compound & symmetry & case & functional & remark & result & measured \\
\hline
SbIn$_2$Bi$_3$ & P$\bar{6}$m2 & - & PET-OMAD-S (machine-learned potential) & - & elastic stiffness constant C$_{44}$ 20.55 GPa; Voigt-Reuss-Hill Poisson ratio ν$_{VRH}$ 0.435 & - \\
HfSiC$_2$ & P3m1 & - & PET-OMAD-S (machine-learned potential) & - & G$_{VRH}$ 55.33 GPa; aggregate Young's modulus Y (VRH) 149.7 GPa; elastic stiffness constant C$_{11}$ 293.3 GPa; elastic stiffness constant C$_{12}$ 99.72 GPa; elastic stiffness constant C$_{13}$ 97.69 GPa; elastic stiffness constant C$_{33}$ 346.9 GPa & - \\
Ga$_3$AsSb$_2$ & Imm2 & - & r2SCAN & - & atomic volume 27 Å^3/atom & - \\
titanium orthosilicate & F$\bar{4}$3m & - & PBEsol & - & average high-frequency dielectric constant 2.611; n$_∞$ (orientational average) 1.616; optical anisotropy Δn (n$_e$ − n$_o$) 0.000 & - \\
W$_3$MoS$_2$Se$_6$ & P3m1 & (0001) biaxial strain, ε = -0.8% & GFN1-xTB (tight binding) & - & atomic volume 18 Å^3/atom & - \\
Pb$_3$Si$_2$C$_3$ & Pm & - & PBE+SOC & - & N(E) within ~0.2 eV of E$_F$ 0.292 states/eV per atom & - \\
SrLaFe2O6 & P4/mmm & spins ferromagnetic & PBE & - & magnetic moment per atom 0.7 Bohr magnetons per atom & - \\
ordered AlAs$_{0.75}$Sb$_{0.25}$ & Cm & - & PBEsol & - & calculated E$_g$^dir 0.860 eV & - \\
ordered Hf$_{0.5}$Zr$_{0.5}$O$_2$ & P$\bar{4}$m2 & uniaxial strain ε = -0.8% along [110] & PBEsol & without LO-TO splitting & highest optical phonon frequency at Γ 663 cm^-1 & - \\
tetragonal potassium metaniobate & - & uniaxial strain ε = +2.4% along [100] & PBEsol & without LO-TO splitting & highest optical phonon frequency at Γ 564 cm^-1 & unstrained KNbO3 (orthorhombic perovskite, Amm2): highest zone-centre phonon = 601 cm⁻¹ (ceramic, Raman) \\
ordered GeS$_{0.25}$Se$_{0.75}$ & Pmc2$_1$ & - & r2SCAN & - & calculated energy gap 1.0 eV & GeS0.25Se0.75 (alloy, Pnma): band gap = 1.27 eV (nanostructure, diffuse reflectance) \\
Zn$_3$Cd$_4$SeTe$_6$ & Cm & - & HSE06@PBE & - & calculated E$_g$^dir 1.560 eV & - \\
AlB3N2Sb2 & Cm & - & TPSS & doubtful: it includes the strain energy of another functional's geometry & ΔH$_f$ 0.2 eV atom⁻¹ & - \\
NbWO$_4$ & Pmn2$_1$ & under +1.5% shear between [100] and [001] & r2SCAN & - & N(E) within ~0.4 eV of E$_F$ 0.391 states/eV per atom; strain energy per atom 0.975 meV/atom; shear stress 1.826 GPa & - \\
InSe & - & sheet & LDA & - & E$_{vac}$ − E$_{VBM}$ 6.2 eV & - \\
GeSi$_{11}$ & Pmm2 & uniaxial strain ε = +2% along [010] & GW (G₀W₀@PBE) & - & calculated energy gap 0.8 eV & - \\
Fe2Co2PtNi7 & Pmm2 & +4.5% biaxial strain in the (001) plane, other dimensions held & EAM (force field) & - & strain energy per atom 45.00 meV/atom; avg. in-plane stress (+ = tension) 12.47 GPa & - \\
In$_6$AlN$_7$ & C2/m & - & SevenNet-l3i5 (machine-learned potential) & - & bulk modulus K 143 GPa & - \\
In$_3$P$_2$As & Cm & Cm-type order, 39% pairs of dissimilar atoms & HSE06@PBE & - & calculated E$_g$^dir 0.913 eV & - \\
CoAgNi & P3m1 & uniaxial strain ε = -1.5% along [0001] & PBEsol & doubtful & N(E) within ~0.4 eV of E$_F$ 1.082 states/eV per atom; maximum atom-resolved spin moment 1.813 μ_B; strain energy per atom 2.317 meV/atom; stress along the uniaxial loading direction (positive for tension) -3.678 GPa & - \\
Ge2In2O5 & P-3m1 & - & LDA & doubtful: it includes the strain energy of another functional's geometry & ΔH$_f$ -1.4 eV atom⁻¹ & - \\
gallium monophosphide & P6$_3$/mmc & - & PW91 & - & N(E) within ~0.2 eV of E$_F$ 0.364 states/eV per atom; Fermi velocity averaged over the Fermi surface 7.421 10⁵ m/s & - \\
10H-zinc monosulfide & - & P63mc (form 1) before relaxation & PW91 & - & calculated E$_g$^dir 2.231 eV & ZnS (zincblende, F-43m): band gap = 3.66 eV (300 K, direct) \\
double perovskite Ca$_2$FeReO$_6$ & - & - & PBE+U & - & ΔH$_f$ -2.6 eV atom⁻¹ & - \\
τ-AlMn & P4/mmm & - & PBE & - & N(E) within ~0.2 eV of E$_F$ 0.541 states/eV per atom; Fermi velocity averaged over the Fermi surface 4.612 10⁵ m/s; spin polarization around the Fermi energy -38.97 %; maximum atom-resolved spin moment 2.368 μ_B & AlMn (τ, P4/mmm): ordered moment = 1.94 μB (for Mn) \\
lithium niobite & P6$_3$/mmc & (11$\bar{2}$0) biaxial strain, ε = -1% & optB88-vdW & - & calculated energy gap 1.6 eV & - \\
SiCO$_4$ & P2 & (001) biaxial strain, ε = +1.5% & SevenNet-0 (machine-learned potential) & - & lowest q = 0 optical phonon frequency ν$_{opt}$ (minus sign if imaginary) 86.89 cm^-1 & - \\
half-Heusler LiAuSb & - & uniaxial [110] strain of +3%, laterally clamped & PET-MAD-S 1.6 (machine-learned potential) & - & strain energy per atom 4.316 meV/atom; stress along the uniaxial loading direction (positive for tension) 2.088 GPa & - \\
MgAg2In & Fm-3m & - & CHGNet 0.3.0 (machine-learned potential) & - & atomic volume 19 Å^3/atom & - \\
ordered Zr$_{0.5}$Ti$_{0.5}$Si & Pmmm & - & PET-OMat-S (machine-learned potential) & - & atomic volume 16 Å^3/atom & - \\
In$_3$Al$_2$BP$_6$ & Cm & - & PBE & - & mean distance between the P site and its first-shell neighbors 2.312 Å & - \\
MnP-type FeAs & Pnma & - & SevenNet-0 (machine-learned potential) & doubtful: it relaxed to a cell whose proportions differ from the given one's by over 8% & atomic volume 13 Å^3/atom & volume = 13.81 Å³/atom (diffraction) \\